{"formula": "In3AlO6", "sg": "R3", "xc": "SevenNet-l3i5 (machine-learned potential)", "formation energy from the elements [eV atom⁻¹]": -1.9}
{"formula": "Ga₂B₃N₄As", "sg": "R3m", "xc": "GGA-PBE", "computed band gap Eg [eV]": 0.0}
{"formula": "cubic AlCs₃F₆", "case": "under uniaxial strain of +1% in the [111] direction", "xc": "r²SCAN", "static εr": 9}
{"formula": "MgAgAs-type NiErSb", "case": "-1.5% equibiaxial strain in (001)", "xc": "GGA-PBEsol", "remark": "doubtful", "density of electronic states g(E) within roughly 0.2 eV on either side of the Fermi level [states/eV per atom]": 2.596, "E_strain [meV/atom]": 6.123}
{"formula": "PbCaTi2O6", "sg": "I-42m", "xc": "GGA-PBEsol", "mean atomic volume [Å^3/atom]": 12}
{"formula": "ordered Ga₀.₇₅Al₀.₂₅As", "sg": "Pmm2", "case": "-2% equibiaxial strain in (100)", "xc": "GGA-PBE", "harmonic average of the effective mass of holes over crystal directions [m_e]": 0.110, "E_strain [meV/atom]": 8.558, "direction-averaged in-plane stress σip (positive for tension) [GPa]": -2.899}
{"formula": "MgYAuIn", "sg": "F-43m", "xc": "LAK", "density of electronic states g(E) within roughly 0.2 eV on either side of the Fermi level [states/eV per atom]": 0.305, "Fermi velocity averaged over the Fermi surface [10⁵ m/s]": 8.987}
{"formula": "InGaAlP3", "sg": "Cm", "xc": "PBEsol+D3(BJ)", "remark": "doubtful", "electron effective mass [m_e]": 0.34}
{"formula": "W2S3Se", "sg": "Pmm2", "case": "+2% uniaxial strain along [001]", "xc": "GFN1-xTB (tight binding)", "mean atomic volume [Å^3/atom]": 18}
{"formula": "Zn₆MgO₇", "sg": "Imm2", "case": "+2% equibiaxial strain in (001)", "xc": "GGA-PBE", "harmonic average of the effective mass of holes over crystal directions [m_e]": 0.520, "E_strain [meV/atom]": 2.932, "direction-averaged in-plane stress σip (positive for tension) [GPa]": 1.862}
{"formula": "BP", "sg": "P6₃/mmc", "xc": "vdW-DF2", "computed direct band gap [eV]": 0.443, "expt.": "BP (F-43m): smallest direct gap = 4.25 eV (film, photo- and electroreflectance)"}
{"formula": "TiN", "case": "+2.25% equibiaxial strain in (001)", "xc": "optB88-vdW", "mean atomic volume [Å^3/atom]": 10, "expt.": "unstrained TiN (Fm-3m): volume = 9.51 Å³/atom (diffraction)"}
{"formula": "RuTaN₂", "sg": "P6̄m2", "xc": "PET-OMat-S (machine-learned potential)", "lowest optical phonon frequency at Γ (imaginary shown as negative) [cm⁻¹]": -168.0}
{"formula": "Fe₂HfBaSi₂", "sg": "P4mm", "case": "+1.6% (100) biaxial strain, out-of-plane dimension fixed", "xc": "GGA-PBE", "density of electronic states g(E) within roughly 0.2 eV on either side of the Fermi level [states/eV per atom]": 0.777, "E_strain [meV/atom]": 4.412, "direction-averaged in-plane stress σip (positive for tension) [GPa]": 2.144}
{"formula": "VLi₇O₆", "sg": "R3", "xc": "RPBE", "remark": "doubtful: it includes the strain energy of another functional's geometry", "formation energy from the elements [eV atom⁻¹]": -1.8}
{"formula": "ordered Zr₀.₅Ti₀.₅Si₀.₅Ge₀.₅", "sg": "Pmm2", "case": "under uniaxial strain of -1.5% in the [100] direction", "xc": "PET-OMat-S (machine-learned potential)", "mean atomic volume [Å^3/atom]": 17}